Simulation summary

In2GaP3 (I-4m2), -3% biaxial strain in the (001) plane, other dimensions held | r2SCAN | frequency of the lowest Γ-point optical mode (negative values denote imaginary frequencies): 61.69 cm⁻¹
monoclinic Mo4Re (C2/m, no. 12), +1% biaxial strain in the (001) plane | LAK | N(E) within ~0.2 eV of E_F: 0.713 states/eV per atom
monoclinic HfMoO5 (Pm, no. 6), -1.5% biaxial strain in the (001) plane | PBE | maximum first-shell Hf–neighbour separation r_max: 2.432 Å | out-of-plane strain ε_⊥ for the (001) orientation: 0.900 %
tetragonal LiYZn4Ge4 (P4mm, no. 99) | PBEsol | density: 5.921 g/cm^3 | mean NN distance: 2.569 Å | lattice parameter a: 4.141 Å | lattice parameter c: 10.60 Å | Y-site bond length averaged over the 16 nearest neighbours: 3.262 Å
orthorhombic ordered Rb0.5Na0.5LiO (Pmn21, no. 31), +2.4% uniaxial strain along [001] | PET-MAD-S 1.6 (machine-learned potential) | cell volume per atom: 16 Å³/atom
AlB3N2P2 (P3m1), at 0.5 GPa | LDA | N(E) within ~0.2 eV of E_F: 0.157 states/eV per atom
Na2HgF4 (I4/mmm), at 2 GPa | r2SCAN | hole effective mass m_h* harmonically averaged over directions: 0.829 m_e
wurtzite HgS (P63mc) | CHGNet 0.3.0+D3(BJ) (machine-learned potential) | cell volume per atom: 26 Å³/atom; vs experimental value: HgS (F-43m): volume = 25.05 Å³/atom (diffraction)